Computed values

Calculations on MgInAlSe4 [I-4] with GGA-PBEsol yield a mean long-wavelength refractive index of 2.498. With HSE, we obtain for BaMg2Se2S [Imm2] a computed bandgap of 2.60 eV. Calculations on Sr2CaAl [P4/mmm] with r²SCAN yield a unit-cell parameter a of 3.990 Å, a lattice constant c of 10.04 Å, a ρ_calc of 2.519 g/cm3 and a mean nearest-neighbour (NN) spacing of 3.553 Å. With GGA-PBEsol, we obtain for Ba4PO [P2/m] a density of states within about 0.2 eV of the Fermi energy of 0.889 states/eV per atom, a ħω_p (directional average) of 2.088 eV and a direction-averaged ρλ of 33.49 10⁻¹⁶ Ω m². With rVV10+SOC, we obtain for Sc6AlGaN2 [Fm-3m] a density of states within about 0.2 eV of the Fermi energy of 0.486 states/eV per atom. Calculations on CaCu2Zn2 [I4/mmm] with HSE12 (remark: without LO-TO splitting) yield an ω_max(Γ) of 194 cm^-1. Calculations on Ag4I3Br [I-42m] with SevenNet-0 (machine-learned potential) yield a cell volume per atom of 35.3 Å³/atom. With r2SCAN-L, we obtain for half-Heusler MgPtSb [F-43m] a cell volume per atom of 21.0 Å³/atom. With HSE, we obtain for MgCdO2 [R-3m] ((0001) in-plane biaxial strain of +1%) a computed minimum direct energy gap of 3.357 eV, a strain-induced change in total energy of 1.861 meV atom⁻¹ and an avg. in-plane stress (+ = tension) of 2.848 GPa. Calculations on linzhiite (iron disilicide) (uniaxially strained by -2% along [001]) with r²SCAN yield a cell volume per atom of 12.1 Å³/atom. Measurements on unstrained FeSi2 (P4/mmm) find a volume of 12.88 Å³/atom (diffraction). With r²SCAN, we obtain for V4MnOs5 [Amm2] a density of states within about 0.4 eV of the Fermi energy of 0.749 states/eV per atom, a highest zone-center phonon frequency of the computed cell of 331.3 cm^-1 and a ΔH_mix relative to V2Mn3 (I4/mmm) and V2Os3 (I4/mmm) of -25.74 meV atom⁻¹. Calculations on VIr2Zn [P4/mmm] with SCAN yield a cell volume per atom of 13.3 Å³/atom.